Calculated properties

HSEsol run on hexagonal niobium disilicide finished: magnetization M = 0.00 μ_B/atom
vdW-DF3-opt2 run on RbCoF3 (space group Pm-3m) (remark: in its own antiferromagnetic order) finished: magnetization M = 0.00 μ_B/atom
OFR2 run on CsCl-type HoRh (remark: 4f moments left out) finished: magnetization M = 0.00 μ_B/atom
LAK run on Ge3Ti5 (space group No. 193) finished: magnetization M = 0.00 μ_B/atom
r2SCAN run on bcc Fe (space group Im-3m) finished: magnetization M = 2.63 μ_B/atom; vs observed: saturation moment per atom = 2.2 μB (bulk)
vdW-DF-cx run on BPt2 (space group No. 194) finished: magnetization M = 0.00 μ_B/atom
BEEF-vdW run on MnGa4 (space group Im-3m) (remark: in its own antiferromagnetic order) finished: magnetization M = 0.00 μ_B/atom
HSEsol run on cubic Laves phase GdPt2 (remark: in its own antiferromagnetic order) finished: magnetization M = 0.00 μ_B/atom; vs observed: net moment = 2.33 μB/atom (roughly, by magnetic measurements)
LDA run on full-Heusler GeRu2V (remark: in its own antiferromagnetic order) finished: magnetization M = 0.00 μ_B/atom
B3LYP run on EuGeKS4 (space group No. 4) finished: magnetization M = 0.86 μ_B/atom
revPBE+D3 run on Gd4GaSbS9 (space group Aea2) finished: magnetization M = 0.00 μ_B/atom
PBE run on C15 Fe2Lu (space group No. 227) finished: magnetization M = 1.01 μ_B/atom; vs observed: saturation moment per atom = 0.99 μB (C15)
r2SCAN run on cobalt(II,III) sulfide (space group No. 227) (remark: in its own antiferromagnetic order) finished: magnetization M = 0.00 μ_B/atom
rVV10 run on rock-salt VO (space group Fm-3m) (remark: in its own antiferromagnetic order) finished: magnetization M = 0.00 μ_B/atom
LDA run on gadolinium sesquioxide (space group No. 206) finished: magnetization M = 0.00 μ_B/atom
LAK run on EuMg2Sb2 (space group No. 164) (remark: in its own antiferromagnetic order) finished: magnetization M = 0.00 μ_B/atom; vs observed: saturation moment per atom = 1.4 μB (trigonal CaAl2Si2-type, single crystal, in a saturating field, 1.8 K, isothermal magnetization up to 5.5 T)